Li2ZrSnS4 (space group P2/c); r2SCAN+D3; calculated least direct gap: 1.27 eV
Ag2AlBSe4 (space group I-4); r2SCANh; calculated least direct gap: 2.48 eV; calculated band gap with spin-orbit coupling: 2.42 eV; density: 5.43 g/cm³; energy above competing phases: 32 meV/atom
GdLu2H3O3 (space group Pnma); HSE06; calculated least direct gap: 4.45 eV; calculated band gap with spin-orbit coupling: 3.87 eV
BaGe4O9 (space group P321); HSE06; calculated least direct gap: 5.20 eV
ReCl3 (space group R-3m); HSE06; calculated least direct gap: 1.56 eV; calculated band gap with spin-orbit coupling: 1.47 eV
SrCa2GeI2 (space group C2); HSE06; calculated least direct gap: 1.26 eV
NiMnF8 (space group Pmmn); HSE06; calculated least direct gap: 3.10 eV
AgScCl4 (space group Cmmm); HSE06; calculated least direct gap: 3.33 eV
K16Mo7O29 (space group Pm); HSE06; calculated least direct gap: 2.41 eV
AgGaP2S6 (space group C2); HSE06; calculated least direct gap: 2.36 eV
SiC (space group R3m); HSE06; calculated least direct gap: 3.96 eV; vs expt.: SiC (cubic, F-43m): smallest direct gap = 6.0 eV (300 K)
SrMgGe (space group Pnma); r2SCANh; calculated least direct gap: 0.64 eV; calculated band gap with spin-orbit coupling: 0.58 eV; density: 3.98 g/cm³; energy above competing phases: 12 meV/atom
MgGaAlTe4 (space group I-4); HSE06; calculated least direct gap: 2.74 eV; calculated band gap with spin-orbit coupling: 1.97 eV
Ag3SbS3 (space group P212121); HSE06; calculated least direct gap: 2.13 eV; calculated band gap with spin-orbit coupling: 2.09 eV; vs expt.: Ag3SbS3 (R3c): band gap = 1.91 eV (single crystal, 300 K, optical absorption edge)
rhombohedral perovskite KNbO3; HSE06; calculated least direct gap: 4.87 eV; calculated band gap with spin-orbit coupling: 3.87 eV; density: 4.61 g/cm³; energy above competing phases: -54 meV/atom; vs expt.: KNbO3 (Amm2): density = 4.64 g/cm³ (298 K)
CuAlSi2As4 (space group P-42m); HSE06; calculated least direct gap: 0.86 eV